## SrNbIr (P4/nmm), Zr substituting for Nb, 1 in 8
PBEsol results
ΔE_sub: -0.67 eV

## CsNa2Bi (#166)
HSE06 results
calculated maximum bandgap in the neighbourhood of the Fermi energy: 0.347 eV
calculated energy gap between occupied and unoccupied states: 0.347 eV

## Sr3In2As4 (#12)
HSE06 results
avg. distance from Sr to its 5 NNs: 3.165 Å

## Fe2Rh2Pt5 (#69), (001) surface plane, 11.5 Å thick layer
r²SCAN results
workfunction: 5.24 eV

## NiAg3In6 (#156)
WC results
density of states within about 0.4 eV of the Fermi energy: 0.356 states/eV per atom

## W2Mo13 (#2), neutral vacant W site, in the molybdenum-rich limit, using a cell of 30 atoms
r²SCAN results
defect formation enthalpy ΔH_f: 3.21 eV

## LuPO4 (P4/nbm)
r²SCAN results
volume: 10.4 Å3/atom
experimental value: LuPO4 (I41/amd): volume 11.40 Å³/atom (diffraction)

## LiH2N, Ni on the Li site in a sheet, 8.33% Ni doping
HSE12s results
remark: doubtful
E_vac − E_CBM: 1.34 eV

## Zr2Cu2GeSiSb2 (P-4m2), neutral Si vacancy, 32-atom cell
HSE06 results
density of states within about 0.4 eV of the Fermi energy: 0.201 states/eV per atom

## Ca8Mg2Rh (#12), (001) surface plane, 13.4 Å thick layer
LDA results
workfunction: 1.97 eV

## YbBr2 (#60), (110) surface plane, 10.1 Å thick layer
LAK results
remark: doubtful: it includes the strain energy of another functional's geometry
surface energy σ: 0.28 J m⁻²

## ZrTiTe3 (#11)
PET-OMat-S (machine-learned potential) results
heat of formation: -0.83 eV atom⁻¹

## ZrCo4Ge6 (#121)
N12 results
density of states within about 0.4 eV of the Fermi energy: 0.564 states/eV per atom

## Ruddlesden-Popper Sr2TiO4, Se on the O site (next to 1 Ti), 2.78% Se doping
r²SCAN results
calculated maximum bandgap in the neighbourhood of the Fermi energy: 2.054 eV
calculated energy gap between occupied and unoccupied states: 2.054 eV
experimental value: undoped Sr2TiO4 (Ruddlesden-Popper n=1 layered perovskite, tetragonal, I4/mmm): band gap 3.33 eV (powder, UV-Vis diffuse reflectance)

## CoCu3Al5 (#119), (100) surface plane, 4.0 Å thick layer
PBEsol results
net spin moment: 0.00 μB per atom

## HfTi3Se8 (#1)
HSE06 results
ΔH_mix relative to HfSe2 (Pca21) and TiSe2 (Pca21): 9.476 meV per atom